DFT results

CaCl2-type CaBr₂ (space group Pnnm) / r²SCAN+rVV10 / bulk modulus B: 26 GPa
BaLa₂ZnO₅ (101) (space group I4/mcm) / r²SCAN+rVV10 / γ_surf: 1.27 J m-2
TlInS₂-III (space group P6₃/mmc) / r²SCAN+rVV10 / mean atomic volume: 23.7 Å3/atom; vs expt.: volume 23.43 Å³/atom (diffraction)
Pd₅SbSe (001) (space group P4/mmm) / r2SCAN / meta-GGA (r2SCAN) adsorption energy for *H: -0.28 eV / DFT-r2SCAN CO adsorption energy: -1.005 eV / r2SCAN adsorption energy of H relative to that of CO: 0.73 eV
Nb4W5 (space group I4/mmm), (109) surface / r2SCAN / γ_surf: 2.98 J m-2
ordered ZnSe₀.₂₅S₀.₇₅ (space group P4̄3m) / r²SCAN+rVV10 / mean atomic volume: 20.1 Å3/atom
2H-WS₂ (space group P6₃/mmc) / r²SCAN+D4 / exfoliation energy normalised by in-plane area: 20.7 meV/Å^2 / IP of the freestanding monolayer: 5.932 eV / net magnetic moment per unit area of a freestanding monolayer: 0 μB per nm² / theoretical monolayer Eg,dir − Eg: 0.00 eV / theoretical band gap shift of the free-standing single layer relative to the bulk: 0.78 eV
V₃MoO₆ (space group R3), ion: Cu, by: interstitial, directions: 1 / a search for hops corrected in HSE06 (with a learned potential, which alone relaxed some or all structures) / HSE06 migration barrier of interstitial Cu along the lowest-energy path: 2.758 eV
VNiGa (space group P4mm) / r2SCAN / mean atomic volume: 12.7 Å3/atom
Bi3NbO7 (space group C2221) / a search for surface states (r²SCAN) (remark: may differ on a face or cut of like energy) / theoretical band gap narrowing due to unoccupied surface states: 0.00 eV / theoretical extent of occupied surface states into the band gap: 0.06 eV / theoretical total extent of surface states into the band gap: 0.06 eV
Ac₂MnO₅ (space group Pnma) / HSE06 / theoretical energy band gap: 3.93 eV
Pr₂N (space group R3̄m), neutral N vacancy (VN) / r²SCAN+rVV10 (remark: 4f moments left out) / change in total supercell magnetisation on introducing a vacancy: -1.2 μ_B
Ba₇Bi₄O (space group C2/m) / r²SCAN+rVV10 / mean atomic volume: 43.7 Å3/atom
Hf(CN₂)₂ (space group Pbcn), Al atom occupying a Hf lattice site (AlHf) / the study of a defect (r²SCAN, along one configuration coordinate) / full width at half-maximum (FWHM) of the defect-related PL band at 300 K: 0.61 eV / defect Huang-Rhys factor S: 10.7
Cu4GaAl7O16 (space group P2/m) / r²SCAN+U / bulk modulus B: 203 GPa
MnGa₃(NO₂)₄(NO₃)₁₆ (space group P1) / r²SCAN+rVV10 / mean atomic volume: 12.2 Å3/atom
NiSi₆₄ (space group R3̄m), interstitial O atom (Oᵢ) / r2SCAN (remark: with the framework broken) / binding energy of a single interstitial O atom: 2.82 eV
Fe2Ni5 (space group C2/c) / r2SCAN / magnetic moment per atom: 1.37 μB/atom
ordered GaTe₀.₅Se₀.₅ (space group P6̄m2) / r²SCAN+rVV10 / mean atomic volume: 27.3 Å3/atom
L21 Co₂MnSi (331) / r2SCAN / γ_surf: 2.65 J m-2
CuZn₂GaSe₄ (space group I4̄) / HSE06 / mean atomic volume: 22.6 Å3/atom
MgCu4Sn (space group F-43m) / r2SCAN / E_f: -0.12 eV per atom
LaRh₃Ge₂ (space group P6/mmm) / r²SCAN+rVV10 / mean atomic volume: 17.3 Å3/atom
RbLiSnO₂ (space group C2/m) / r²SCAN+rVV10 / magnetic moment per atom: 0.00 μB/atom
AgZn2GaSe4 (space group I-42m) / HSE06 / valence band complexity factor Nv*K* from HSE06: 1.1 / mh* in the lightest direction (HSE06): 0.66 m_0 / HSE06-calculated hole mass mh along the highest-mass direction: 0.80 m_0 / HSE06 minimum direct VB1–VB2 splitting near the VBM: 0.00 eV / assured HSE06 complexity factor for holes: 1.1 / assured m*_DOS,h (HSE06): 0.79 m_0
YAu₂Si₂ (space group I4/mmm) / PBEsol / bulk modulus B: 131 GPa
Zr₄WMo₇O₃₂ (space group P1) / r²SCANh / magnetic moment per atom: 0.00 μB/atom
NiPt7 (space group Fm-3m) / r2SCAN / highest magnetic moment on any atom: 1.15 μ_B / magnetisation μ0M: 0.00 T / absolute value of the spin polarization at EF: 0.00 % / energy of the lowest non-ferromagnetic order relative to the ferromagnetic state: -29 meV per magnetic atom
Tl₂Te₃ (space group C2/c) / r2SCAN / magnetic moment per atom: 0.00 μB/atom
Mn₂Ni (010) (space group Pnma) / r2SCAN / γ_surf: 1.93 J m-2
Ga₈Ge (space group Fmmm) / r²SCAN+rVV10 (remark: with most of the surface rearranged) / crystal elongation from the Wulff construction: 1.03 / degree of flatness of the equilibrium particle shape: 1.097 / Wulff area fraction of the main facet family: 25 % / Wulff-averaged surface energy: 0.66 J m-2 / formation energy of a 5-nanometer particle: 0.215 eV per atom / sphericity of the equilibrium crystal shape: 0.95
orthorhombic antiperovskite Ca₃AsN (100) / r2SCAN / γ_surf: 0.88 J m-2